| Compound | Symmetry | Case | Functional | Remark | Heat of formation [eV/atom] | lab value |
|---|---|---|---|---|---|---|
| Co2Ni2Cu3 | R3m | - | r²SCAN+rVV10 | doubtful: it includes the strain energy of another functional's geometry | 0.05 | - |
| V3SeS3 | Cm | - | DFT-PBEsol | - | -1.04 | - |
| La6HfSc2 | Immm | - | DFT (r2SCAN) | - | 0.11 | - |
| strontium selenate | I4_1/a | - | MACE-MPA-0 (machine-learned potential) | - | -1.85 | SrSeO4 (P21/c): formation enthalpy = -1143 kJ/mol (298 K) |
| AuBe5-type UNi5 | - | - | rVV10 | - | -0.31 | formation enthalpy = -237.2 kJ/mol (295 K, solution calorimetry in liquid aluminium) |
| La2Cd3Ga2 | C2/m | - | DFT-PBEsol | - | -0.43 | - |
| Ti2TaNb3Mo10 | Pmmm | - | MACE-MPA-0 (machine-learned potential) | - | -0.11 | - |
| Sc3Zr | P-6m2 | - | DFT (r2SCAN) | - | 0.00 | - |
| Hf3Zn2 | P4/mmm | - | r²SCAN+SOC | doubtful: it includes the strain energy of another functional's geometry | -0.18 | - |
| FePtNi2 | Pm | - | MACE-MPA-0 (machine-learned potential) | - | -0.14 | - |
| LiZnCl3 | C2/m | sheet, 1 layer | r²SCAN+D4 | - | -1.65 | - |
| CsHgBrI2 | P2_1/m | - | hybrid DFT (HSE06) | - | -1.10 | - |